Computed values

DFT-LDA predicts that trigonal Ba1 Cl6 Rb1 Sb1 (space group P312, no. 149) (remark: doubtful: it relaxed to a cell whose proportions differ from the given one's by over 8%) has a hole effective mass (harmonic mean over directions) of 1.384 mₑ, a VRH shear modulus G of 4.48 GPa, an E_Hill of 12.44 GPa, a C11 of 34.60 GPa and a C12 of 24.61 GPa.
rVV10 gives monoclinic Se5 V2 (space group P21/m, no. 11) a V/N of 23.8 A^3/atom.
GGA-PBEsol predicts that PtCuAgSb (space group F-43m) has a formation energy of -0.02 eV atom⁻¹.
r²SCAN predicts that monoclinic Ag1 C2 Cu1 (space group C2/m, no. 12) has a V/N of 11.6 A^3/atom.
HSEsol predicts that rhombohedral Al1 B3 Ga1 N5 (space group R3m, no. 160) has a V/N of 7.7 A^3/atom.
r²SCAN+SOC gives hexagonal Ga3 Ir2 Mg3 Rh1 (space group P-62m, no. 189) a formation energy of -0.50 eV atom⁻¹.
SevenNet-l3i5 (machine-learned potential) predicts that tetragonal Ag2 Lu2 O5 Se2 Sr3 (space group I4/mmm, no. 139) has a C44 of 27.73 GPa, an isotropic Poisson ratio (VRH) of 0.308, a longitudinal wave speed c_L in a polycrystal of 4.228 km/s, a polycrystalline transverse sound velocity of 2.225 km/s and a θ_D^el of 279.8 K.
r²SCAN+SOC gives trigonal In3 Sn2 (space group P-3m1, no. 164) a formation energy of 0.04 eV atom⁻¹.
GGA-PBEsol gives monoclinic Mg1 Nb2 O6 (space group P21/c, no. 14) a static k value of 23.8. In experiments on Mg1 Nb2 O6 (Pbcn), the static permittivity is 21.4 (ceramic, microwave frequency).
GGA-PBEsol predicts that tetragonal Co2 Cu2 Ni1 Pt1 (space group P4/mmm, no. 123) (-0.5% biaxial strain in the (001) plane) has a V/N of 11.6 A^3/atom.
GGA-PBEsol gives tetragonal ordered In0.6Ga0.4Sb (space group I-4m2, no. 119) (remark: without LO-TO splitting) an ω_max(Γ) of 207 1/cm.
r²SCAN predicts that rhombohedral ordered Ba0.5Ca0.5Te (space group R3m, no. 160) (remark: without LO-TO splitting) has an ω_max(Γ) of 194 1/cm.
r²SCAN predicts that tetragonal ordered YSc0.5In0.5N2 (space group I4/mmm, no. 139) has an electron effective mass m* of 0.18 mₑ.
HSE gives cubic Hf3N4 (space group I-43d, no. 220) (-1.5% uniaxial strain along [110]) a calculated direct band gap of 1.917 eV, an E(ε) − E(0) of 2.658 meV per atom and a stress along the uniaxial loading direction (positive for tension) of -5.461 GPa. As measured, unstrained Hf3N4 (cubic (c-Hf3N4), I-43d) has a band gap of 1.8 eV.
GGA-PBEsol predicts that B11 TiAu (space group P4/nmm, no. 129) has a V/N of 16.4 A^3/atom. In experiments on TiAu (Pm-3m), the volume is 17.23 Å³/atom (diffraction).
optB88-vdW predicts that tetragonal Be1 Cu2 S4 Si1 (space group I-42m, no. 121) has a calculated direct band gap of 1.673 eV.